First-principles data

We ran PBE+D3(BJ) on HfSnS2Se2 (space group P3m1) (-2.4% biaxial strain in the (0001) plane) and found that its a-axis lattice constant is 3.615 Å, its cell parameter along the c axis is 12.03 Å, its density is 6.334 g/cm3, its mean NN distance is 2.588 Å, its shortest center-to-vertex distance in the S coordination polyhedron is 2.529 Å and its largest S–ligand distance in the first coordination shell is 2.570 Å.
When rock-salt LiCl (space group Fm-3m) (+1.6% biaxial strain in the (110) plane) is calculated with DFT (PBE) (remark: doubtful), the m_h* (harmonic average over directions) is 1.184 m₀.
We ran DFT (PBEsol) on InGaAl2S5O (space group P1) and found that its largest In–ligand distance in the first coordination shell is 2.637 Å.
When PdTeSe (space group P3m1) is calculated with PBE+D3(BJ), the formation energy from the elements is -0.3 eV/atom.
We ran PBE+D3(BJ) on Ga2SeS (space group P63mc) (+1.5% biaxial strain in the (0001) plane, other dimensions held) (remark: doubtful) and found that its mean clamped-ion dielectric constant is 7.165 and its directionally averaged long-wavelength refractive index is 2.677. Measurements on unstrained Ga2SeS (alloy, P63/mmc) find an electronic permittivity of 6.21 (single-oscillator fit of optical refractive index).
When Ni3Pd (space group Fm-3m) (at 2 GPa) is calculated with DFT (PBE), the electronic DOS in a window of about ±0.2 eV centered on the Fermi energy is 1.528 states/eV per atom, the degree of spin polarisation around E_F is -65.97 % and the largest local spin magnetic moment μ_spin is 0.661 μB.
When K2NaCl3 (space group P-3m1) (-0.75% biaxial strain in the (0001) plane) is calculated with DFT (PBE), the theoretical minimum direct energy gap is 5.039 eV.
We ran DFT-LDA on AlBN2 (space group Pmmn) (remark: doubtful: it includes the strain energy of another functional's geometry) and found that its formation energy from the elements is -1.2 eV/atom.
When Fe3N4 (space group Fd-3m) (on the lattice of Fe3O4) is calculated with AM05+U, the net magnetic moment μ is 0.3 Bohr magnetons per atom.
We ran DFT-LDA on IrPtS2Te2 (space group Cm) (+0.75% biaxial strain in the (001) plane) and found that its V/N is 20 A^3/atom.
When HfZrO4 (space group I41/a) (+4.5% biaxial strain in the (001) plane) is calculated with DFT (PBE), the strain energy per atom is 68.30 meV per atom and the average in-plane stress (tensile positive) is 18.75 GPa.
When WC-type HfS (space group P-6m2) is calculated with DFT (PBEsol), the arithmetic mean of the Voigt and Reuss shear moduli is 103.1 GPa, the aggregate Young's modulus Y (VRH) is 256.9 GPa, the c11 is 254.7 GPa, the c12 is 105.5 GPa, the c13 is 123.4 GPa and the c33 is 313.0 GPa.
We ran DFT (PBEsol) on SnSSe (space group C2) (remark: doubtful) and found that its m_h* (harmonic average over directions) is 0.685 m₀.
We ran GW (G₀W₀@PBE) on InZnSiN3 (space group Cc) (+2.4% biaxial strain in the (001) plane, other dimensions held) and found that its theoretical VBM–CBM gap is 2.3 eV.
When GeSi9 (space group Cm) (+1% uniaxial strain along [010]) is calculated with GFN1-xTB (tight binding), the V/N is 22 A^3/atom.
When Co2NiCu (space group Cm) is calculated with PET-OMat-S (machine-learned potential) (remark: without LO-TO splitting), the maximum zone-center phonon frequency (no LO-TO splitting) is 285 cm^-1.